Compound & Space group & System & Theory & Remark & Result & observed \\
\hline
ScBS$_3$ & R$\bar{3}$c & - & PET-MAD-S 1.6 (machine-learned potential) & - & lowest optical phonon at the zone centre (negative if imaginary) 89.77 cm⁻¹; mean lattice thermal conductivity at 300 K 5.470 W/(m K); lattice thermal conductivity across the c axis at 300 K 5.379 W/(m K); lattice thermal conductivity along the c axis at 300 K 5.652 W/(m K); mean lattice thermal conductivity at 300 K with a single isotope of each element 5.546 W/(m K) & - \\
LaGe5 & Immm & +1.5% biaxial strain in the (100) plane & GGA-PBEsol & without LO-TO splitting & top optical phonon 207 cm⁻¹ & - \\
Pt$_2$Cu$_5$Ni & I4/mmm & - & EAM (force field) & - & volume 11.7 Å³ per atom & - \\
SiSn & R-3m & -1% uniaxial strain along [0001] & r²SCAN & - & calculated band gap 0.00 eV & - \\
RhMn & R-3m & - & r2SCAN+rVV10 & not the ground state; doubtful & volume 12.1 Å³ per atom & RhMn (Pm-3m): volume 14.20 Å³/atom (diffraction) \\
Cu8Ga & I4/mmm & - & r2SCAN+rVV10 & - & density of states within about 0.2 eV of the Fermi level 0.292 states/eV per atom & - \\
La3Pt6CuAu2 & C2/m & - & PET-OMat-S (machine-learned potential) & - & shear modulus (Hill average) 21.10 GPa; Young's modulus (Hill average) 59.84 GPa; highest zone-centre vibration of the computed cell 160.5 cm⁻¹; Poisson's ratio (Hill average) 0.418; longitudinal speed of sound in a polycrystal 3.208 km/s; transverse speed of sound in a polycrystal 1.203 km/s & - \\
CsK$_3$Au$_2$Bi$_2$ & Pm & - & r2SCAN50 & - & calculated smallest direct gap 3.124 eV & - \\